Simulation summary

Sc₂Ga₂AlN₅ [R3m] | optB88-vdW | volume 10.1 Å³ per atom
Ca₂VNi₂ [C2/m] | r2SCAN | volume 19.8 Å³ per atom
CsF₂ [I4/mmm] | HSE06 | volume 21.9 Å³ per atom
wurtzite beryllium telluride, (0001)-plane biaxial strain: -1.2% | GFN1-xTB (tight binding) | volume 21.0 Å³ per atom
rock-salt cesium fluoride, ε_[001] = -0.8%, uniaxial | LDA | volume 24.2 Å³ per atom; vs experiment: unstrained CsF (Fm-3m): volume = 27.11 Å³/atom (diffraction)
RuNiSn₄ [R3̄m] | BEEF-vdW | volume 21.7 Å³ per atom
HfZrTa₂N₄ [Pmm2] | r2SCAN | volume 11.2 Å³ per atom
ZnN₆ [P2₁/c] | rVV10 | volume 13.9 Å³ per atom
cubic ceria, (001)-plane biaxial strain: -1% | LAK | volume 13.6 Å³ per atom; vs experiment: unstrained CeO2 (Fm-3m): volume = 13.19 Å³/atom (295 K, diffraction)
GaTeH [P1̄] | LDA | volume 22.7 Å³ per atom
LiIrSe2 [R-3m] | PBEsol | volume 18.2 Å³ per atom
Y₂AgAuTe [P6̄m2], P = 6 GPa | HSE06 | volume 24.6 Å³ per atom